First-principles data

Within GGA-PBE, Ni3CoSi8 [Cmmm, orthorhombic] (-0.8% uniaxial strain along [010]) is found to have a calculated band gap of 0.00 eV.
Mo7WN8 [P2/m, monoclinic] (+2% uniaxial strain along [100]) was studied in r²SCAN, where its calculated band gap equals 0.00 eV.
Within HSE, Hg2STe [R3m, rhombohedral] (on the lattice of Cd2STe) is found to have a calculated band gap of 0.00 eV.
Within LDA, PbSi4 [I-4m2, tetragonal] is found to have a calculated band gap of 0.00 eV.
Within GGA-PBE, ZnMg4S2Te3 [R3m, rhombohedral] is found to have a calculated band gap of 1.30 eV.
Within HSE06@PBE, Ta2LiAgO6 [R3, rhombohedral] is found to have a calculated band gap of 4.30 eV.
Within PBE0@PBE, wurtzite MgS [P63mc] (+1.6% biaxial strain in the (0001) plane) is found to have a calculated band gap of 4.98 eV.
Within HSE06@PBE, SbRb3 [Fm-3m] (on the lattice of SbK3) is found to have a calculated band gap of 1.56 eV. When SbRb3 (cubic, Li3Bi type, Fm-3m) is measured, the band gap is 1.0 eV (p-type).
NiFeBa4O8 [Pc, monoclinic] (+1.5% biaxial strain in the (001) plane) was studied in GGA-PBE (remark: doubtful: the gap is so narrow that the bands may be crossed or inverted), where its calculated band gap equals 0.06 eV.
Sn2PbBaO6 [P4/mmm, tetragonal] was studied in HSE06@PBE, where its calculated band gap equals 2.93 eV.
GaAs [F-43m, cubic] (on the lattice of GaP) was studied in HSE, where its calculated band gap equals 1.85 eV. When unstrained GaAs (F-43m) is measured, the band gap is 1.42 eV (298 K, direct).
Within RPBE, Co4Ge7Si [C2, monoclinic] (+0.75% uniaxial strain along [100]) is found to have a calculated band gap of 0.00 eV.
Al2AsSb [P-4m2, tetragonal] (-2% biaxial strain in the (001) plane) was studied in GGA-PBE, where its calculated band gap equals 0.68 eV.
Within optB86b-vdW, TiZrCa2O6 [I4/m, tetragonal] (on the lattice of Sr2ZrTiO6) is found to have a calculated band gap of 2.80 eV.
MoWS3Se [P3m1, trigonal] (-2% biaxial strain in the (0001) plane) was studied in GFN1-xTB (tight binding), where its calculated band gap equals 1.09 eV.
Within GGA-PBE, cubic ZrO2 is found to have a calculated band gap of 3.43 eV. When it is measured, the band gap is 5.8 eV (cubic fluorite, indirect).
SbBN2 [P-3m1, trigonal] was studied in HSE06@PBE, where its calculated band gap equals 2.43 eV.
Within GW (G₀W₀@PBE), BAl2N3 [P3m1, trigonal] is found to have a calculated band gap of 4.47 eV.
ZrPbMg2O6 [Fm-3m, cubic] was studied in HSE06@PBE, where its calculated band gap equals 2.17 eV.
Within GGA-PBEsol, an atomically thin sheet of ZrHfN2Cl2 is found to have a calculated band gap of 2.09 eV.
Within HSE03, ZrTiO4 [P-3m1] is found to have a calculated band gap of 4.79 eV. Experimentally, ZrTiO4 (alloy, Pbcn) has a band gap of 3.65 eV (diffuse reflectance at room temperature).
Within GFN1-xTB (tight binding), spinel Ti2LiO4 (+3% biaxial strain in the (001) plane) is found to have a calculated band gap of 0.00 eV.
Within HSE06@PBE, SnSiO4 [P2_1/c, monoclinic] is found to have a calculated band gap of 3.78 eV.
TaYO4 [P-4m2, tetragonal] was studied in PW91, where its calculated band gap equals 2.39 eV. In experiments on TaYO4 (phase not stated), the optical gap is 5.0 eV (luminescence excitation spectrum).
Within GGA-PBEsol, V2HfTa2C5 [Immm] (-1.6% biaxial strain in the (010) plane) is found to have a calculated band gap of 0.00 eV.
HgPbCs2Br6 [P4/mmm, tetragonal] (at 3 GPa) was studied in GGA-PBE, where its calculated band gap equals 0.00 eV.
Within GGA-PBEsol, a sheet of HfZrTaSe6 (+1.5% biaxial strain in its plane) is found to have a calculated band gap of 0.00 eV.
NbW2RuO8 [Cmmm, orthorhombic] was studied in LAK, where its calculated band gap equals 0.00 eV.
CdO [P6_3/mmc, hexagonal] was studied in LDA, where its calculated band gap equals 0.00 eV. Measurements on CdO (Fm-3m) find an optical gap of 2.5 eV (direct).
Within LDA, PbCl2 [Cmce, orthorhombic] is found to have a calculated band gap of 2.65 eV. Experimentally, PbCl2 (Pnma) has a band gap of 4.86 eV (probably a direct gap, at an unstated temperature, from optical spectra, on microcrystals embedded in NaCl).
ScAuSe2 [P3m1, trigonal] (on the lattice of AuGaSe2) was studied in GGA-PBE (remark: doubtful: the gap is so narrow that the bands may be crossed or inverted), where its calculated band gap equals 0.08 eV.
Ru3VZr2Si3 [Amm2, orthorhombic] (-1.2% biaxial strain in the (001) plane) was studied in GGA-PBE, where its calculated band gap equals 0.00 eV.